Computed values

formula & symmetry & case & method & remark & result & experiment \\
\hline
W$_2$OF$_8$ & C2/m, no. 12 & neutral V$_\text{F}$ defect (site 3 of 3), supercell size: 33 atoms & r²SCAN+SOC & - & calculated largest spacing between adjacent energy levels near the Fermi level 4.477 eV; calculated HOMO-LUMO energy gap ΔE$_{HL}$ 0.000 eV & - \\
Li$_2$SrSnSe$_4$ & I$\bar{4}$2m, no. 121 & - & HSE06 & - & calculated largest spacing between adjacent energy levels near the Fermi level 2.622 eV; calculated HOMO-LUMO energy gap ΔE$_{HL}$ 2.622 eV & - \\
mohite (dicopper tin trisulfide) & - & I$_\text{S}$ defect (site 3 of 3), on 1 of 18 sublattice sites & HSE06 & doubtful: a hybrid seldom loses a moment, so this one has probably kept a false state from its start & calculated largest spacing between adjacent energy levels near the Fermi level 0.512 eV; calculated HOMO-LUMO energy gap ΔE$_{HL}$ 0.000 eV; cell spin magnetic moment 0.000 Bohr magnetons; maximum local spin moment 0.000 Bohr magnetons & - \\
RbC$_3$O$_3$ (rubidium rhodizonate) & C2/m, no. 12 & neutral He$_\text{i}$ defect, supercell size: 28 atoms & HSE06 & - & calculated largest spacing between adjacent energy levels near the Fermi level 2.789 eV; calculated HOMO-LUMO energy gap ΔE$_{HL}$ 1.498 eV & - \\
ZrSSe & P3m1, no. 156 & - & rVV10 & - & calculated largest spacing between adjacent energy levels near the Fermi level 0.244 eV; calculated HOMO-LUMO energy gap ΔE$_{HL}$ 0.244 eV & ZrSSe (alloy, P-3m1): band gap 1.32 eV (optical absorption) \\
cubic zinc peroxide & - & Cu$_\text{Zn}$ defect, on 1 of 16 sublattice sites & M05 & doubtful & calculated largest spacing between adjacent energy levels near the Fermi level 3.280 eV; calculated HOMO-LUMO energy gap ΔE$_{HL}$ 3.280 eV & ZnO2 (Pa-3): band gap 4.6 eV (nanostructure, optical absorption) \\
CdHgZn6Se8 & P-42m & Sb substituting for Zn (site 1 of 3), 16.7% Sb & r²SCAN & - & calculated largest spacing between adjacent energy levels near the Fermi level 0.974 eV; calculated HOMO-LUMO energy gap ΔE$_{HL}$ 0.000 eV & - \\
CaV2O5 & Pmmn & - & r²SCAN+D3(BJ) & not the ground state & calculated largest spacing between adjacent energy levels near the Fermi level 1.333 eV; calculated HOMO-LUMO energy gap ΔE$_{HL}$ 0.947 eV & - \\
MgZrF6 & Fm-3m & Hf substituting for Zr, 1 in 4 & GGA-PBEsol & - & calculated largest spacing between adjacent energy levels near the Fermi level 6.947 eV; calculated HOMO-LUMO energy gap ΔE$_{HL}$ 6.947 eV & - \\
LiV3O8 & P21/m & - & sX-LDA & - & calculated largest spacing between adjacent energy levels near the Fermi level 3.035 eV; calculated HOMO-LUMO energy gap ΔE$_{HL}$ 3.035 eV & - \\
H2CuSe2O6 & P21/c & Ag substituting for Cu, 1 in 4 & LC-ωPBE & not the ground state; doubtful: the cells may be in different spin or electronic states, so their differences needn't come from the stated change & calculated largest spacing between adjacent energy levels near the Fermi level 7.908 eV; calculated HOMO-LUMO energy gap ΔE$_{HL}$ 7.908 eV; cell spin magnetic moment 2 Bohr magnetons & - \\
wolframite-type ScTaO4 & P2/c & Lu substituting for Ta, 25% Lu & HSE06 & - & calculated largest spacing between adjacent energy levels near the Fermi level 3.924 eV; calculated HOMO-LUMO energy gap ΔE$_{HL}$ 1.117 eV; cell spin magnetic moment 2 Bohr magnetons; maximum local spin moment 0.736 Bohr magnetons & - \\
ZnCrPO$_5$ & P$\bar{1}$, no. 2 & - & r²SCAN & - & calculated largest spacing between adjacent energy levels near the Fermi level 2.210 eV; calculated HOMO-LUMO energy gap ΔE$_{HL}$ 2.210 eV & - \\
GeSe$_2$ (germanium diselenide) & I$\bar{4}$2d, no. 122 & Nb$_\text{Ge}$ defect, on 1 of 10 sublattice sites & sX-LDA & - & calculated largest spacing between adjacent energy levels near the Fermi level 1.217 eV; calculated HOMO-LUMO energy gap ΔE$_{HL}$ 1.217 eV; cell spin magnetic moment 1 Bohr magnetons; maximum local spin moment 0.795 Bohr magnetons & undoped GeSe2 (P21/c): band gap 2.74 eV (at an unstated temperature) \\
LiSr2SiO4F & P21/m & - & HSE06 & - & calculated largest spacing between adjacent energy levels near the Fermi level 6.803 eV; calculated HOMO-LUMO energy gap ΔE$_{HL}$ 6.803 eV & - \\
SiO2 & P212121 & Zn substituting for Si (site 2 of 2), 1 in 8 & HSE06 & - & calculated largest spacing between adjacent energy levels near the Fermi level 4.718 eV; calculated HOMO-LUMO energy gap ΔE$_{HL}$ 1.566 eV; cell spin magnetic moment 2 Bohr magnetons; maximum local spin moment 0.717 Bohr magnetons & undoped SiO2 (phase not stated): band gap 9.0 eV (300 K) \\